Calculated properties

Within DFT-PBEsol, Ga3PdIr2 in P4/mmm (shear strain of +4.5% between the [100] and [001] directions) is found to have a calculated band gap of 0.00 eV.
Within HLE17, ordered Ga0.5Al0.5N in Cm is found to have a calculated smallest direct gap of 3.482 eV.
Mg2Cd4Se3STe2 in C2 was studied in DFT-HSE06, where its calculated band gap equals 1.78 eV.
HfTe in P6_3mc was studied in DFT-HSE06 (remark: doubtful: it includes the strain energy of another functional's geometry), where its formation energy equals -0.28 eV per atom.
Sr2AlVO6 in Fm-3m was studied in N12, where its elastic constant C44 equals 142.4 GPa, its Poisson's ratio (Hill average) equals 0.238, its longitudinal speed of sound in a polycrystal equals 8.001 km/s, its transverse speed of sound in a polycrystal equals 4.692 km/s and its elastic Debye temperature equals 702.0 K.
C2HgN2S2 in C2/m was studied in r2SCAN+D3(BJ), where its calculated smallest direct gap equals 2.727 eV.
AgPt2LaSi2 in P-3m1 was studied in DFT-PBEsol, where its lowest optical phonon at the zone centre (negative if imaginary) equals 73.96 cm⁻¹.
GaInAsP in P-4m2 was studied in DFT-PBEsol, where its calculated smallest direct gap equals 0.354 eV.
SnCd4S5 in I4/mmm (1 GPa) was studied in DFT-r2SCAN, where its change in volume equals -1.300 %.
In2Al2GaP4As in Imm2 was studied in BEEF-vdW, where its volume equals 23.6 Å³ per atom.
Within LDA (VWN), AlCuV2 in P4/mmm is found to have a density of states within about 0.2 eV of the Fermi level of 0.923 states/eV per atom and a mean Fermi velocity of 2.998 10⁵ m/s.
Ga2Co2Ge in P-3m1 was studied in SevenNet-0 (machine-learned potential), where its volume equals 13.7 Å³ per atom.
Within DFT-PBEsol, Mg2Cs2Si2O7 in P-31m is found to have a volume of 12.8 Å³ per atom.
Al3NPAs in P3m1 (16 GPa) was studied in DFT-HSE06, where its calculated band gap equals 0.26 eV.
2H delafossite GaCuO2 was studied in DFT-PBEsol, where its volume equals 10.9 Å³ per atom. In experiments on GaCuO2 (R-3m), the volume is 11.32 Å³/atom (diffraction).
Within PET-OMat-S (machine-learned potential), WAs2 in C2/m (ε_[010] = +1%, uniaxial) is found to have a volume of 17.4 Å³ per atom.
RuNiCu in I4mm was studied in rev-vdW-DF2, where its formation energy equals 0.17 eV per atom.
NiPtSi in P3m1 (ε_[1-100] = +2.4%, uniaxial) was studied in DFT-r2SCAN, where its calculated band gap equals 0.00 eV. In the lab, unstrained NiPtSi (P-62m) shows a band gap of 0 eV (metallic, no gap).
Within DSH, Ba2H2O2ClBr in P3m1 (on the lattice of Sr2H2O2ClBr) is found to have a calculated band gap of 8.00 eV.
Within M11-L, Be4CdTe5 in I-4m2 (-0.8% uniaxial strain along [001]) is found to have a calculated smallest direct gap of 2.495 eV.
TbCuP2 in I-4m2 was studied in DFT-PBEsol, where its formation energy equals -0.88 eV per atom.
Within PBEsol+D3(BJ), Te5Se3O16 in Pm (remark: doubtful: it includes the strain energy of another functional's geometry) is found to have an energy of mixing from SeO2 and TeO2 in the P42/mbc structure of -12.29 meV/atom.
Within HISS, Cd2AsI in I-42d (remark: doubtful) is found to have a hole mass (harmonic mean over directions) of 0.330 m_e.
Within PET-OMAD-S (machine-learned potential), AlB2N3 in Imm2 (at 2 GPa) is found to have a volume of 7.2 Å³ per atom.
15R-SiC in R3m (ε_[11-20] = -0.8%, uniaxial) was studied in DFT-PBEsol, where its volume equals 10.3 Å³ per atom. When unstrained SiC (P3m1) is measured, the volume is 10.33 Å³/atom (diffraction).
Within r2SCAN+rVV10, hexagonal FeGe in P6/mmm is found to have a volume of 14.6 Å³ per atom. Measurements on FeGe (P213) find a volume of 12.89 Å³/atom (diffraction).
Within DFT-HSE06, LuLiS2 in R-3m is found to have a calculated smallest direct gap of 4.174 eV and a hole mass (harmonic mean over directions) of 0.807 m_e.
Within DFT-PBEsol, HfTiSi in P4/nmm is found to have a density of states within about 0.2 eV of the Fermi level of 0.817 states/eV per atom, a shear modulus (Hill average) of 70.82 GPa, a Young's modulus (Hill average) of 183.2 GPa, an elastic constant C11 of 188.2 GPa, an elastic constant C12 of 141.1 GPa and an elastic constant C13 of 92.05 GPa.
Within PET-OMAD-S (machine-learned potential), Cd7STe6 in R-3m is found to have a bulk modulus of 55 GPa.
AlGa2N2P in P3m1 was studied in LAK, where its density of states within about 0.2 eV of the Fermi level equals 0.046 states/eV per atom.
V2Zr in I4/mmm was studied in DFT-PBEsol, where its density of states within about 0.2 eV of the Fermi level equals 1.318 states/eV per atom, its mean Fermi velocity equals 2.671 10⁵ m/s, its Drude plasma energy (mean over directions) equals 4.586 eV, its Drude plasma energy (in the basal plane) equals 4.873 eV, its Drude plasma energy (along c) equals 3.952 eV and its resistivity times mean free path, ρλ (mean over directions) equals 7.426 10⁻¹⁶ Ω m².
Within rVV10, TiTe3 in P2_1/m (remark: without LO-TO splitting) is found to have a highest zone-center phonon of 237 cm⁻¹.